DFT results

At the r2SCAN level, Ga3IrTm2 [P6_3/mmc] shows a bulk modulus B of 101 GPa. At the r²SCAN+rVV10 level, Mg3B2O6 [Pnnm] shows a bulk modulus B of 139 GPa. According to r²SCAN+rVV10, rock-salt LaSb [Fm-3m] has a bulk modulus B of 57 GPa. As measured, it has a bulk modulus of 71.5 GPa. According to r2SCAN, LiBF4 [P3_121] has a bulk modulus B of 11 GPa. According to r2SCAN, ordered Ga0.5Al0.5Sb [R3m] has a bulk modulus B of 55 GPa. At the r2SCAN level, Ga6Co5Fe [Immm] shows a bulk modulus B of 161 GPa. According to r²SCAN+rVV10, beta-Ca3N2 has a bulk modulus B of 79 GPa. At the r2SCAN level, HgRhLa [Cmcm] shows a bulk modulus B of 73 GPa. According to r²SCAN+rVV10, CdI2-type ZrTe2 has a bulk modulus B of 27 GPa. At the r²SCAN+rVV10 level, GaMnCuSe3 [Cm] shows a bulk modulus B of 65 GPa. According to PBEsol, NiFe4 [C2/m] has a bulk modulus B of 211 GPa. In the lab, Fe0.8Ni0.2 (alloy, ε (hcp), P63/mmc) shows a bulk modulus of 171.8 GPa (high-pressure phase, extrapolated to zero pressure, diamond-anvil XRD). At the r2SCAN level, ordered Zr0.25Ti0.75 [P6_3/mmc] shows a bulk modulus B of 109 GPa. According to r2SCAN, Sc6MnAs2 [P-62m] has a bulk modulus B of 75 GPa. According to r2SCAN, Au4Hf [I4/m] has a bulk modulus B of 163 GPa. According to r2SCAN, Rb3BS3 [P2_1/c] has a bulk modulus B of 17 GPa. According to r2SCAN, FeNi3Al2 [P-3m1] has a bulk modulus B of 180 GPa. According to r²SCAN+U, Mn11ZnO16 [C222] has a bulk modulus B of 145 GPa. According to r2SCAN, LaPS [Pnma] has a bulk modulus B of 73 GPa. According to r2SCAN, Mn2Sr3O7 [I4/mmm] has a bulk modulus B of 154 GPa. According to r2SCAN, Cr5SiB2 [I4/mcm] has a bulk modulus B of 165 GPa. At the r²SCAN+U level, FeRbP2O7 [P2_1/c] shows a bulk modulus B of 60 GPa. At the r2SCAN level, Mn2LaGeN [Cmcm] shows a bulk modulus B of 96 GPa. At the r²SCAN+rVV10 level, YTlCs2Br6 [Fm-3m] shows a bulk modulus B of 19 GPa. At the r²SCAN+U level, beta-FeBiO3 [Pnma] shows a bulk modulus B of 181 GPa. Measurements on FeBiO3 (R3c) find a bulk modulus of 100 GPa (powder, synchrotron XRD in a diamond anvil cell at room temperature).